{"compound": "Pb2ZrTiO6", "space_group": "Pmm2", "system": "-1% uniaxial strain along [001]", "method": "PET-OMat-S (machine-learned potential)", "atomic volume [Å³/atom]": 14.3}
{"compound": "YLaCl6", "space_group": "P-6, No. 174", "system": "+2% biaxial strain in the (0001) plane", "method": "PET-OMat-S+D3(BJ) (machine-learned potential)", "atomic volume [Å³/atom]": 25.1}
{"compound": "1T-TaSe2", "space_group": "P-3m1, No. 164", "observed": "TaSe2 (P63/mmc): volume 21.58 Å³/atom (diffraction)", "method": "r2SCAN+rVV10", "atomic volume [Å³/atom]": 22.3}
{"compound": "stannite-type Cu2HgSiTe4", "method": "MACE-MPA-0 (machine-learned potential)", "atomic volume [Å³/atom]": 29.1}
{"compound": "Ti4Si3Ge", "space_group": "P2/m, No. 10", "method": "DFT-r2SCAN", "atomic volume [Å³/atom]": 14.8}
{"compound": "YGaN2", "space_group": "I41/amd, No. 141", "method": "DFT-PBEsol", "atomic volume [Å³/atom]": 12.3}
{"compound": "SnSi2Ge3", "space_group": "Imm2, No. 44", "system": "+2.4% biaxial strain in the (001) plane", "method": "SevenNet-0 (machine-learned potential)", "atomic volume [Å³/atom]": 24.6}
{"compound": "Cd2HgS3", "space_group": "I-4m2, No. 119", "method": "DFT (LDA)", "atomic volume [Å³/atom]": 24.1}
{"compound": "SiGe", "space_group": "R-3m, No. 166", "method": "PBE+D3", "atomic volume [Å³/atom]": 21.9}
{"compound": "delta-MoN", "space_group": "P63mc", "system": "+0.8% biaxial strain in the (0001) plane", "observed": "unstrained MoN (P63mc): volume 10.01 Å³/atom (diffraction)", "method": "PET-OMat-S (machine-learned potential)", "atomic volume [Å³/atom]": 10.2}
{"compound": "Al2PSb", "space_group": "R3m, No. 160", "system": "+0.8% biaxial strain in the (0001) plane", "method": "DFT-PBE", "atomic volume [Å³/atom]": 25.7}
{"compound": "YSc2In2N5", "space_group": "Immm", "system": "+2% biaxial strain in the (100) plane", "method": "MACE-MPA-0 (machine-learned potential)", "atomic volume [Å³/atom]": 13.2}